First-principles data

crystal; symmetry; case; method; remark; result; experiment
PbSn; R-3m; relaxed from R3m; r2SCAN+rVV10; -; calculated band gap 0.00 eV; -
InNbO4; Cmmm; on the lattice of BiNbO4; GGA-PBEsol; -; electron effective mass 0.42 electron masses; -
NbWSe4; P-6m2; -; GGA-PBE; -; density of states within about 0.2 eV of the Fermi level 0.456 states/eV per atom; -
AlGaO3; R3c; -3% biaxial strain parallel to (0001); HSE06@PBE; -; calculated smallest direct gap 5.775 eV; AlGaO3 (alloy, R-3c): band gap 6.45 eV (film, XPS energy-loss onset)
CuPtSr; Imma; -; GGA-PBEsol; -; volume 18.6 Å³ per atom; -
Ti2TaC2Si; P63mc; +0.75% biaxial strain in the (0001) plane; GGA-PBE; -; "lattice constant a 3.116 Å; lattice constant c 17.73 Å; density 7.326 g/cm³; mean distance to the nearest neighbour 2.239 Å; shortest distance from Ti to its first shell of neighbours 2.115 Å; longest distance from Ti to its first shell of neighbours 2.207 Å"; -
CsNaGeAs2; Ima2; -; GGA-PBE; doubtful; hole mass (harmonic mean over directions) 1.733 m_e; -
Au3Si2Zn3; Pmmm; at p = 8 GPa; revTPSS; doubtful: the k-mesh, or the interpolation on it, may be too coarse; density of states within about 0.2 eV of the Fermi level 0.324 states/eV per atom; -
B20 CoGe; P213; -; r²SCAN; -; magnetic moment 0.48 μB per atom; -
BaSrTi2O6; Pmm2; +1% biaxial strain in the (100) plane, other dimensions held; PET-OMat-S+D3(BJ) (machine-learned potential); -; "energy relative to the unstrained cell 2.244 meV/atom; mean in-plane stress, positive in tension 2.774 GPa"; -
RbNa5S6; Amm2; -; HSE; -; calculated band gap 1.91 eV; -
AlAsIn2Sb2; Imm2; -4.5% biaxial strain parallel to (001), zero out-of-plane strain; DFT-LDA; -; lowest optical phonon at the zone centre (negative if imaginary) 23.32 cm⁻¹; -